Simulation summary

compound & symmetry & theory & band gap Eg including spin-orbit coupling (r2SCAN) [eV] & measured \\
\hline
Hf3N4 (hafnium nitride) & C2/m & r²SCAN + SOC & 1.31 & Hf3N4 (cubic (c-Hf3N4), I-43d): band gap 1.8 eV \\
monoclinic Li2TiO3 & - & r²SCAN + SOC & 3.56 & - \\
Rb3As (rubidium arsenide) & P63/mmc & r²SCAN + SOC & 0.20 & - \\
Cs4HgSb2 (cesium mercury antimonide) & R-3m & r²SCAN + SOC & 1.15 & - \\
AgPb2PaS5 (silver lead protactinium sulfide) & Cmc21 & r²SCAN + SOC & 1.07 & - \\
open-framework Si (Si24) & Cmcm & r²SCAN + SOC & 0.69 & band gap 1.3 eV (Si24, orthorhombic, direct, approximate value) \\
CsCdAs (cesium cadmium arsenide) & P4/nmm & r²SCAN + SOC & 0.39 & - \\
KLuZnS3 (potassium lutetium zinc sulfide) & Cmcm & r²SCAN + SOC & 3.08 & - \\
Lu2TiO5 & Pnma & r²SCAN + SOC & 3.27 & - \\
Rb3NaCe2Se6 (rubidium sodium cerium selenide) & C2/m & r²SCAN + SOC & 1.16 & - \\
RbC2N2I3 & Pmmn & r²SCAN + SOC & 3.19 & - \\
CsIrTe2 (cesium iridium telluride) & R3m & r²SCAN + SOC & 1.00 & - \\
AgMgInF6 (silver magnesium indium fluoride) & P42nm & r²SCAN + SOC & 2.05 & - \\
Li2SnI6 (lithium tin iodide) & P-31m & r²SCAN + SOC & 0.72 & - \\
Li4SrAs2 (lithium strontium arsenide) & R-3m & r²SCAN + SOC & 1.20 & - \\
Ag3CuS2 (silver copper sulfide) & I41/amd & r²SCAN + SOC & 0.46 & optical gap 1.05 eV (jalpaite, I41/amd, optical reflectance) \\
Sn6TaOF15 & Cc & r²SCAN + SOC & 3.87 & - \\
C14H18N3OP & Cmc21 & r²SCAN + SOC & 3.54 & - \\
Al2S2ICl & Cm & r²SCAN + SOC & 2.24 & - \\
BiAlO3 & P4mm & r²SCAN + SOC & 2.01 & - \\
Cs2S2 (cesium sulfide) & Immm & r²SCAN + SOC & 2.02 & - \\
Th3P4-type Th3As4 & - & r²SCAN + SOC & 0.40 & band gap 0.43 eV (experimental value quoted from the Gmelin handbook) \\
ordered Ba0.5Sr0.5S & P63/mmc & r²SCAN + SOC & 2.54 & - \\
Ca2AuP (calcium gold phosphide) & Fm-3m & r²SCAN + SOC & 0.30 & - \\
AgTe3I & Pmna & r²SCAN + SOC & 1.07 & - \\
C11H11N3O4 & P-1 & r²SCAN + SOC & 2.03 & - \\
Sr9H14O2 & P-3 & r²SCAN + SOC & 3.16 & - \\
Cu2ZrBr6 & R-3 & r²SCAN + SOC & 1.45 & - \\
KLiN2H4S2O6 & P21 & r²SCAN + SOC & 6.16 & - \\
CsLiTlCl3 (cesium lithium thallium chloride) & P21/m & r²SCAN + SOC & 4.06 & - \\
RhPTe & Pca21 & r²SCAN + SOC & 0.65 & - \\
CuPO4 & P21/c & r²SCAN + SOC & 0.49 & - \\